{"formula": "Hg2SO4", "sg": "P2/c", "xc": "hybrid DFT (HSE06)", "calculated VBM–CBM gap [eV]": 3.19}
{"formula": "CsN3", "sg": "C2/m", "xc": "hybrid DFT (HSE06)", "calculated VBM–CBM gap [eV]": 5.53}
{"formula": "Na3AgS2", "sg": "Ibam", "xc": "hybrid DFT (HSE06)", "calculated VBM–CBM gap [eV]": 3.29}
{"formula": "La3NiPt4", "sg": "P-6", "xc": "DFT (r2SCAN)", "calculated VBM–CBM gap [eV]": 0.00}
{"formula": "Ge2HBr·2H2O", "sg": "Cm", "xc": "hybrid DFT (HSE06)", "calculated VBM–CBM gap [eV]": 1.36}
{"formula": "KMgSb", "sg": "P4/nmm", "xc": "hybrid DFT (HSE06)", "calculated VBM–CBM gap [eV]": 1.89}
{"formula": "hemimorphite (Zn4Si2O7(OH)2·H2O)", "xc": "hybrid DFT (HSE06)", "calculated VBM–CBM gap [eV]": 5.26}
{"formula": "skutterudite Sn3Ir2Se3", "xc": "DD-r2SCANH with spin-orbit coupling", "calculated VBM–CBM gap [eV]": 1.06}
{"formula": "Sr2AuN", "sg": "Cmcm", "xc": "rev-vdW-DF2", "calculated VBM–CBM gap [eV]": 0.00}
{"formula": "Zr6ReTe2", "sg": "P-62m", "xc": "DFT (r2SCAN)", "calculated VBM–CBM gap [eV]": 0.00}
{"formula": "mattagamite (CoTe2)", "xc": "r2SCAN+rVV10", "calculated VBM–CBM gap [eV]": 0.00, "experiment": "band gap = 0 eV (a metal, no gap)"}
{"formula": "Mg3Pb", "sg": "Pm-3m", "xc": "DFT (r2SCAN)", "calculated VBM–CBM gap [eV]": 0.00}
{"formula": "Sr9MgSi10P20", "sg": "I-4", "xc": "hybrid DFT (HSE06)", "calculated VBM–CBM gap [eV]": 1.70}
{"formula": "PbI2", "sg": "Pnnm", "xc": "DD-RSH-CAM with spin-orbit coupling", "calculated VBM–CBM gap [eV]": 2.32, "experiment": "PbI2 (hexagonal, P-3m1): band gap = 2.32 eV (298 K)"}
{"formula": "Sr2OsH6", "sg": "Fm-3m", "xc": "hybrid DFT (HSE06)", "calculated VBM–CBM gap [eV]": 3.70}
{"formula": "MgAuAs", "sg": "P4/nmm", "xc": "hybrid DFT (HSE06)", "calculated VBM–CBM gap [eV]": 0.00}
{"formula": "RbBaInI4", "sg": "Cc", "xc": "G0W0 with spin-orbit coupling", "calculated VBM–CBM gap [eV]": 4.42}
{"formula": "Tl2Cu2TiTe4", "sg": "C222", "xc": "DD-r2SCANH with spin-orbit coupling", "calculated VBM–CBM gap [eV]": 0.96}
{"formula": "TaC2O4", "sg": "Cm", "xc": "r2SCAN+rVV10", "calculated VBM–CBM gap [eV]": 2.90}
{"formula": "YZn2", "sg": "Fd-3m", "xc": "DFT-PBEsol", "calculated VBM–CBM gap [eV]": 0.00}
{"formula": "Zn(OH)F", "sg": "Pmn21", "xc": "DFT (r2SCAN)", "calculated VBM–CBM gap [eV]": 3.39, "experiment": "Zn(OH)F (Pna21): optical gap = 3.6 eV (298 K, direct transition assumed in Tauc analysis, UV-Vis Tauc plot)"}
{"formula": "LuPtP", "sg": "P-6m2", "xc": "DFT (r2SCAN)", "calculated VBM–CBM gap [eV]": 0.00}
{"formula": "TlZnMoO4(OH)", "sg": "C2/m", "xc": "DD-r2SCANH with spin-orbit coupling", "calculated VBM–CBM gap [eV]": 4.95}
{"formula": "TlLaSe2", "sg": "P63/mmc", "xc": "hybrid DFT (HSE06)", "calculated VBM–CBM gap [eV]": 2.20}
{"formula": "YBi2O4Br", "sg": "P4/mmm", "xc": "hybrid DFT (HSE06)", "calculated VBM–CBM gap [eV]": 2.24}
{"formula": "Li21Nb3Rh2Te4", "sg": "P4/nmm", "xc": "DFT (r2SCAN)", "calculated VBM–CBM gap [eV]": 0.00}
{"formula": "Mg5CdTe2O12", "sg": "P1", "xc": "an optimally tuned hybrid with spin-orbit coupling", "calculated VBM–CBM gap [eV]": 5.62}
{"formula": "Sn2(BF4)BrF2", "sg": "P1", "xc": "r2SCAN+rVV10", "calculated VBM–CBM gap [eV]": 4.17}
{"formula": "NbSe2Br2", "sg": "P-1", "xc": "vdW-DF-cx", "calculated VBM–CBM gap [eV]": 0.81}
{"formula": "SrNb2O6", "sg": "P-3", "xc": "hybrid DFT (HSE06)", "calculated VBM–CBM gap [eV]": 5.57, "experiment": "SrNb2O6 (P21/c): band gap = 4.18 eV (powder, UV-vis diffuse reflectance absorption edge)"}
{"formula": "PtS2Cl6", "sg": "P-1", "xc": "hybrid DFT (HSE06)", "calculated VBM–CBM gap [eV]": 3.07}
{"formula": "RbCuO", "sg": "Cmcm", "xc": "DD-r2SCANH with spin-orbit coupling", "calculated VBM–CBM gap [eV]": 3.20}